We ran HSE06 on Mn1 Pb1 Sc1 (P4/nmm) and found that its calculated electronic band gap is 0.00 eV.
We ran PBEsol on In6GaAlN8 (P3m1) and found that its average electron effective mass is 0.05 m_0.
When Co1 Rh3 Ru4 (Pm) (+1.6% biaxial strain in the (001) plane, other dimensions held) is calculated with MACE-MPA-0 (machine-learned potential), the E_strained − E_unstrained is 15.41 meV atom⁻¹ and the ⟨σ∥⟩ (tension positive) is 10.76 GPa.
When Hf3 N1 Ni1 (Cmcm) is calculated with PET-OMAD-S (machine-learned potential), the G_VRH is 83.73 GPa, the aggregate Young's modulus Y (VRH) is 214.6 GPa, the polycrystalline Poisson's ratio ν (Hill average) is 0.282, the longitudinal sound velocity vl (polycrystalline) is 4.557 km s⁻¹, the vt (polycrystal) is 2.513 km s⁻¹ and the Debye temperature ΘD from the average sound velocity is 336.3 K.
We ran r2SCAN on In1 La2 Te1 (R-3m) and found that its enthalpy of formation is -1.17 eV atom⁻¹.
When C6H17SbN2O5 (P-1) (on the lattice of C6H17AsN2O5) is calculated with HSE06+D3, the average electron effective mass is 1.13 m_0.
We ran HSE06@PBE on orthorhombic Sr2Si (Pnma) and found that its calculated electronic band gap is 0.87 eV.
When B6P5As (Cm) (+2.25% shear strain between [001] and [010]) is calculated with evGW@r²SCAN, the calculated electronic band gap is 1.80 eV.
When orthorhombic-I zirconium(IV) oxide (Pbca) is calculated with r2SCAN, the average electron effective mass is 1.43 m_0.
We ran r2SCAN on In2 Mg1 N4 Sn1 (Pmm2) and found that its volume is 14.1 Å³ per atom.
We ran HSE06 on Al2 Hg3 Se6 (R3) and found that its enthalpy of formation is -0.60 eV atom⁻¹.
We ran r²SCAN+D3(BJ) on C8H8Fe2N8O4S2 (P-1) (remark: doubtful: a label or description may not fit the structure that was computed; without LO-TO splitting) and found that its highest-frequency Γ mode without LO–TO splitting is 3215 cm⁻¹.
We ran HSE06+D3 on C18H4F4N4S4 (P-1) (at 4.5 GPa) and found that its unit-cell parameter a is 4.079 Å, its lattice parameter b is 6.149 Å, its c-axis lattice parameter is 14.46 Å, its crystal density is 2.283 g/cm³, its mean nearest-neighbour distance is 1.314 Å and its min. H–1NN distance is 1.074 Å. Measurements on C18H4F4N4S4 (P-1) find a = 3.855, b = 6.64, c = 16.61 Å (single crystal, single-crystal X-ray diffraction, on the paper's own axes).
We ran vdW-DF-cx on Sr3NiN2O (P4/mmm) (+1.5% biaxial strain in the (001) plane) and found that its maximum atom-resolved spin moment is 0.949 μ_B.
When Co1 Ni14 Pt1 (Amm2) is calculated with r2SCAN, the magnetization M is 0.80 μ_B/atom.
When rocksalt cadmium monoxide is calculated with rev-vdW-DF2, the bulk modulus B0 is 137 GPa. When CdO (Fm-3m) is measured, the bulk modulus is 148 GPa (monteponite, isothermal).
When NiAs-type magnesium telluride (P6_3/mmc) (+2% uniaxial strain along [11-20]) is calculated with PET-OMAD-S (machine-learned potential), the volume is 25.9 Å³ per atom. In experiments on unstrained MgTe (P63mc), the volume is 32.42 Å³/atom (diffraction).
When Cd4 Se5 Sn1 (R-3m) is calculated with PBEsol, the calculated electronic band gap is 0.00 eV.
We ran PET-OMat-S (machine-learned potential) on Co1 Hf4 Se8 (C2/m) and found that its G_VRH is 31.74 GPa, its aggregate Young's modulus Y (VRH) is 77.90 GPa, its polycrystalline Poisson's ratio ν (Hill average) is 0.227, its longitudinal sound velocity vl (polycrystalline) is 3.370 km s⁻¹, its vt (polycrystal) is 2.002 km s⁻¹ and its Debye temperature ΘD from the average sound velocity is 233.2 K.
When NiWO4 (P2/c) (+2% biaxial strain in the (010) plane) is calculated with HSE06, the magnetization M is 0.33 μ_B/atom.
When Cu7 Lu1 O12 (Im-3) is calculated with r2SCAN, the volume is 9.4 Å³ per atom.
When Li3 Nb4 (P6/mmm) is calculated with SOGGA, the enthalpy of formation is 0.45 eV atom⁻¹.
When Al5 Rh1 Zr1 (P4/mmm) is calculated with SOGGA, the elastic stiffness c33 is 244.9 GPa, the elastic stiffness c44 is 76.65 GPa, the polycrystalline Poisson's ratio ν (Hill average) is 0.240, the longitudinal sound velocity vl (polycrystalline) is 6.962 km s⁻¹, the vt (polycrystal) is 4.073 km s⁻¹ and the Debye temperature ΘD from the average sound velocity is 527.1 K.
When CH3N3O2S (P-1) (+1% uniaxial strain along [001]) is calculated with HSE06+BSE, the binding energy E_bind of the lowest momentum-direct exciton is 3.978 eV and the photon energy of the first optically allowed exciton resonance is 4.331 eV.
We ran r²SCAN+rVV10 on KTi2F7 (Cmmm) (remark: doubtful: it includes the strain energy of another functional's geometry) and found that its enthalpy of formation is -3.60 eV atom⁻¹.
We ran r2SCAN on Cu1 F6 Rb1 Sc1 (P312) and found that its reflectivity at 589 nm is 3.745 %, its index of refraction at 589 nm is 1.480, its extinction coefficient κ (λ = 589 nm) is 0.008, its index of refraction at 193 nm is 1.503 and its extinction coefficient κ (λ = 193 nm) is 0.067.
We ran rVV10 on C5H10N2O5 (C2/c) (at 1.5 GPa) and found that its calculated electronic band gap is 4.56 eV.
When Bi1 F1 Sr1 Zn1 (P4/nmm) (+1.5% biaxial strain in the (001) plane) is calculated with r2SCAN, the E_strained − E_unstrained is 2.572 meV atom⁻¹ and the ⟨σ∥⟩ (tension positive) is 1.077 GPa.
When Zr10NbW (P-1) is calculated with r2SCAN, the crystal density is 7.436 g/cm³, the mean nearest-neighbour distance is 2.885 Å, the unit-cell parameter a is 5.829 Å, the lattice parameter b is 7.064 Å, the c-axis lattice parameter is 7.630 Å and the mean distance d_avg of the 8 nearest atoms from the Nb site is 2.959 Å.
When Ca5 P8 (C2/m) (+2% biaxial strain in the (001) plane, other dimensions held) is calculated with PBEsol, the calculated minimum vertical band gap is 1.081 eV.
We ran PBEsol on Al4 As1 Ga1 P4 (R3m) and found that its enthalpy of formation is -0.51 eV atom⁻¹.
We ran HSE06 on Pb3Mg2S5 (I4/mmm) and found that its crystal density is 5.859 g/cm³, its mean nearest-neighbour distance is 2.638 Å, its unit-cell parameter a is 4.091 Å and its mean distance d_avg of the 6 nearest atoms from the Mg site is 2.769 Å.